Simulation summary

crystal; symmetry; method; result; expt.
intermetallic La3Cu2Zn7; R-3m; r2SCAN meta-GGA; "⟨q_Bader⟩(La) 1.19 e; ⟨q_Bader⟩(Cu) -0.40 e; ⟨q_Bader⟩(Zn) -0.40 e"; -
LaMn2GeN; Cmcm; r2SCAN meta-GGA; "band gap pressure coefficient 3.3 meV/GPa; calculated volume deformation potential of the band gap a_V -0.31 eV; calculated hydrostatic deformation potential of the lowest direct gap (dE/d ln V) -2.20 eV; d ln M/d ln V 0.73; bulk modulus 95.6 GPa"; -
Ba2InGe2 (barium indium germanide); P4/mbm; r2SCAN meta-GGA; "ratio of absorption cross-section to particle volume for a small sphere suspended in water at wavelengths of 400 to 700 nm 18 μm²/μm³; ratio of absorption cross-section to particle volume for a small sphere suspended in water at wavelengths of 700 to 1350 nm 6.6 μm²/μm³"; -
BaNb3S6 (barium niobium sulfide); P6_3/mcm; r2SCAN meta-GGA; heat of formation -1.61 eV per atom; -
intermetallic PuBi2; Cmcm; r2SCAN+rVV10; "Bi–Bi nearest-neighbor distance 3.22 Å; minimum plutonium–bismuth bond distance d_min 3.26 Å"; -
intermetallic PdAgAu6; P4/mmm; r2SCAN meta-GGA; "ratio of absorption cross-section to particle volume for a small sphere suspended in water at wavelengths of 400 to 700 nm 27 μm²/μm³; ratio of absorption cross-section to particle volume for a small sphere suspended in water at wavelengths of 700 to 1350 nm 3.6 μm²/μm³"; -
La3AgAl2; P4/mmm; r2SCAN meta-GGA; heat of formation -0.34 eV per atom; -
KNbO(P2O7); P2_1/c; r2SCAN meta-GGA; "⟨q_Bader⟩(K) 0.91 e; ⟨q_Bader⟩(Nb) 2.91 e; ⟨q_Bader⟩(P) 3.89 e; ⟨q_Bader⟩(O) -1.45 e"; -
Zr2Co3Si4 (zirconium cobalt silicide); Cmce; r2SCAN meta-GGA; crystal density 6.55 g/cc; -
Hf2GeSb3; P-4m2; r2SCAN meta-GGA; worst-axis ρ_0λ 56.1 ×10⁻¹⁶ Ω m²; -
SrMgAuGa2; Imm2; r2SCAN meta-GGA; "electric field gradient V_zz at Sr 4.42 ×10²¹ V/m²; asymmetry parameter η of the Sr EFG tensor 0.12; Sr quadrupolar coupling constant C_Q (absolute value) 32.6 MHz; highest Sr NQR frequency 5.42 MHz; electric field gradient V_zz at Mg -0.40 ×10²¹ V/m²; asymmetry parameter η of the Mg EFG tensor 0.34"; -
Gd5O4(SeO3)2Br3; C2/m; r2SCAN meta-GGA; incompressibility 57 GPa; -
intermetallic VMo2Cr3; Cmmm; r2SCAN meta-GGA; "ħω_p 5.81 eV; root mean square (RMS) electron velocity on the Fermi surface 6.66 ×10⁵ m/s; product of resistivity and mean free path 10.1 ×10⁻¹⁶ Ω m²; lowest Drude plasma frequency 5.30 eV; largest principal plasma frequency 6.14 eV; product of bulk resistivity and mean free path (ρ_0λ) along the optimal axis 9.19 ×10⁻¹⁶ Ω m²"; -
Tl2Ca3O6 (thallium calcium oxide); Pbam; r2SCAN meta-GGA; "density of states effective mass for electrons 0.35 m₀; electron effective density of states (Nc) at 300 K 5.2e+18 cm⁻³; CB1–CB2 separation 0.68 eV; effective mass of holes 1.4 m₀; valence band DOS mass 1.7 m₀; effective DOS N_v (T = 300 K) 5.7e+19 cm⁻³"; -
RbInBiH (rubidium indium bismuth hydride); R3m; r2SCAN+rVV10; "electron effective mass in the ab plane 0.025 m₀; electron effective mass along the c axis 0.33 m₀"; -
C8H8Cl2CoN2S2; C2/c; r2SCAN+rVV10; "number of 2p electrons per carbon atom in filled states 2.6; centre of gravity of the occupied C 2p states with respect to the top of the valence band -5.53 eV; number of 3p electrons per sulfur atom in filled states 4.3; centre of gravity of the occupied S 3p states with respect to the top of the valence band -2.66 eV; number of 3p electrons per chlorine atom in filled states 5.6; centre of gravity of the occupied Cl 3p states with respect to the top of the valence band -2.77 eV"; -
Mn3B7O13Cl; F-43c; r2SCAN+U; mean atomic volume 9.6 Å³/atom; Mn3B7O13Cl (Pca21): volume = 9.65 Å³/atom (diffraction)
Mg3GaAs3 (magnesium gallium arsenide); Pnma; r2SCAN meta-GGA; centre of gravity of the occupied As 4p states with respect to the top of the valence band -2.61 eV; -
La3RuI3 (lanthanum ruthenium iodide); P2_1/m; r2SCAN+rVV10; heat of formation -1.27 eV per atom; -
Cu2MnCr3O8 (copper manganese chromium oxide); R-3m; r2SCAN+U; "L* (CIELAB colour) 49; CIELAB red-green coordinate a* 5; CIELAB b* 0.00; CIELAB chroma 5"; -
NaCd2GaF8 (sodium cadmium gallium fluoride); Cmmm; r2SCAN shifted to the HSE06 gap; "optical absorption edge at 1 μm⁻¹ (direct transitions only) 6.53 eV; calculated excess of the optical onset over the energy gap 0.55 eV; optical absorption edge at 10 μm⁻¹ (direct transitions only) 7.40 eV; direct optical absorption coefficient α at λ = 589 nm 0.00 per μm; theoretical maximum power conversion efficiency of a 0.5 μm thick solar cell from direct absorption 0.0 %"; -
intermetallic Mg5NiPt6; Immm; r2SCAN meta-GGA; "Fermi-level density of states g(E_F) in the presence of SOC 0.34 per eV per atom; atomization energy per atom with SOC 4.40 eV per atom"; -
LaPdAs (lanthanum palladium arsenide); P6_3/mmc; r2SCAN meta-GGA; mean atomic volume 22.4 Å³/atom; -
CsTbZnSe3 (cesium terbium zinc selenide); Cmcm; r2SCAN+rVV10; valence-band separation E_v1 − E_v2 0.05 eV; -